Calculated properties

1. wurtzite gallium antimonide, (10-10) slab, 3.8 Å film: DFT (PBEsol) (remark: doubtful: it includes the strain energy of another functional's geometry) surface energy 0.43 J/m2
2. dinickel boride [I4/mcm], carbon atom occupying a boron lattice site (CB), 1 in 8: r2SCAN meta-GGA lattice constant a 4.905 Å, lattice constant c 4.250 Å, mean distance from the doped site to its 10 nearest neighbours 2.116 Å, change in volume per atom -0.044 %
3. WSSe [P-6m2], Bi substituting for Se, 1 in 8: HSE06 hybrid DFT calculated widest gap near the Fermi level 0.605 eV, calculated gap between filled and empty levels 0.000 eV; vs experiment: WSSe (P3m1): optical gap 1.9 eV (film, 1 layer, 0 K, photoluminescence)
4. ScAlIn2O6 [Cm]: MACE-MPA-0 (machine-learned potential) (remark: doubtful: this method may have relaxed the cell to another structure than the given one) bulk modulus 77 GPa
5. In3Ga3Se2Te4 [Cm], sheet, 2 layers: DFT-LDA (remark: doubtful) electron affinity 4.32 eV
6. hafnium titanate [P2/c], (0 0 1) slab, 10.3 Å film: HSEsol ionization energy 7.11 eV
7. cobalt monoboride [Pnma]: DFT-LDA energy of formation -0.51 eV/atom
8. Sn3Si3N8 [P-6], S substituting for N (next to 3 Si), 1 in 16: r2SCAN meta-GGA lattice constant a 8.491 Å, lattice constant c 3.137 Å, mean distance from the doped site to its 3 nearest neighbours 2.162 Å, change in volume per atom 6.507 %